Simulation summary

AgSn₄ (Ccce, No. 68); DFT (r2SCAN); mean atomic volume: 25.8 Å³/atom
Sc3Rh2Pt (P4/mmm); v2-sregTM (remark: doubtful: the k-mesh, or the interpolation on it, may be too coarse); average DOS within approximately ±0.2 eV of the Fermi level: 0.461 states/eV per atom
L10 FePt (P4/mmm), +1.5% shear strain between [110] and [001]; TM; average DOS within approximately ±0.2 eV of the Fermi level: 0.611 states/eV per atom; mean Fermi velocity ⟨vF⟩: 5.326 10⁵ m/s; spin polarization near the Fermi level: -39.03 %; largest single-site spin moment (m_max): 2.936 μB; energy relative to the unstrained structure: 1.225 meV per atom; tangential stress: 1.919 GPa; vs experiment: FePt (P4/mmm): ordered moment = 2.8 μB (for Fe, by neutron diffraction, on a bulk sample)
BiNbO4 (P2/c); hybrid DFT (HSE06); theoretical band gap Eg: 3.34 eV; vs experiment: BiNbO4 (phase not stated): band gap = 2.6 eV
Cs₃KRb₂O₆ (Imm2, No. 44), ε_biax = +2.4% in the (001) plane; r2SCAN+D4; theoretical band gap Eg: 2.01 eV
Sc₆As₄TeS (C2/m, No. 12), ε_[001] = -2%, uniaxial; HSEsol; average DOS within approximately ±0.4 eV of the Fermi level: 0.278 states/eV per atom
BiGa₂AlN₄ (I-4, No. 82); DFT (LDA); theoretical min. direct gap: 1.259 eV
LaAu (R-3m, No. 166); DFT (r2SCAN); mean atomic volume: 29.9 Å³/atom